[r²SCAN+rVV10] tetragonal Rb2KMnCl5 (P4/mmm): volume = 29.7 Å³ per atom
[r²SCAN+rVV10] zavaritskite (BiOF) (P4/nmm): volume = 14.3 Å³ per atom [experimental value: volume = 14.66 Å³/atom (diffraction)]
[r²SCAN+U] Ag3CoF6 (P21/c): volume = 13.7 Å³ per atom
[r²SCAN+U] tetragonal CsMnVO4 (I-4): volume = 21.4 Å³ per atom
[r²SCAN] orthorhombic MgAl2S4 (Imma): volume = 18.6 Å³ per atom [experimental value: MgAl2S4 (Pnma): volume = 19.10 Å³/atom (diffraction)]
[r²SCAN] rhombohedral Li4BeN2 (R-3m): volume = 9.2 Å³ per atom
[r²SCAN+D4] rhombohedral (POBr3)(P4O9) (R3m): volume = 18.5 Å³ per atom
[r²SCAN] rhombohedral Ti2Ta3C3N2 (R3m): volume = 10.5 Å³ per atom
[PBE] rhombohedral BaHfCl6 (R-3): volume = 32.7 Å³ per atom
[r²SCAN+rVV10] CsRbSc2I6 (P63/mmc): volume = 39.6 Å³ per atom
[r²SCAN+U] Rb3V2F9 (R3m): volume = 16.7 Å³ per atom
[r²SCAN] orthorhombic Mg2SnS4 (Pnma): volume = 21.9 Å³ per atom